{"compound": "SrAgGa3", "space_group": "I4mm", "method": "PBEsol", "room-temperature resistivity [μΩ-cm]": 15}
{"compound": "GeSi₁₀C", "space_group": "P3m1, No. 156", "method": "rVV10", "calculated VBM–CBM gap [eV]": 0.0}
{"compound": "V₂MoWO₁₀", "space_group": "P4̄, No. 81", "method": "LDA+SOC", "remark": "not the ground state", "maximum site-projected spin moment [Bohr magnetons]": 0.726, "largest magnitude of the atomic orbital moment μL [Bohr magnetons]": 0.042}
{"compound": "beta-TaNO", "method": "HSE06", "calculated VBM–CBM gap [eV]": 3.1, "measured": "band gap = 2.5 eV"}
{"compound": "MgVPd₂", "space_group": "P4/mmm, No. 123", "method": "PET-OMAD-S (machine-learned potential)", "remark": "without LO-TO splitting", "ω_max(Γ) [cm⁻¹]": 282}
{"compound": "SrCuO₆I", "space_group": "P312, No. 149", "method": "r²SCAN", "average volume per atom [A^3/atom]": 14}
{"compound": "In4NAs2P", "space_group": "R3m", "method": "LDA", "average volume per atom [A^3/atom]": 24}
{"compound": "Ag₂PbI₄", "space_group": "C2/m, No. 12", "method": "GFN1-xTB (tight binding)", "remark": "doubtful: it relaxed to a cell whose proportions differ from the given one's by over 8%", "bulk modulus [GPa]": 25}
{"compound": "ScPdCuSn", "space_group": "F4̄3m, No. 216", "method": "r2SCAN+SOC", "ΔEf [eV/atom]": -0.6}
{"compound": "RbLaO₂", "space_group": "R3̄m, No. 166", "method": "PBEsol", "modulus of rigidity (Hill average) [GPa]": 36.82, "Young's modulus (Voigt–Reuss–Hill average) [GPa]": 94.36, "C11 [GPa]": 158.3, "C12 [GPa]": 57.12, "C13 [GPa]": 33.80}
{"compound": "Ruddlesden-Popper Ba2SnO4", "space_group": "I4/mmm", "method": "MS1", "average volume per atom [A^3/atom]": 17, "measured": "volume = 16.17 Å³/atom (diffraction)"}
{"compound": "YSc₃In₂N₆", "space_group": "P3m1, No. 156", "system": "+4.5% (101̄0) biaxial strain", "method": "r2SCAN+D3(BJ)-ATM+SOC", "ΔE vs. the undeformed cell [meV/atom]": 58.66, "average in-plane stress (σxx + σyy)/2 (tensile > 0) [GPa]": 15.62}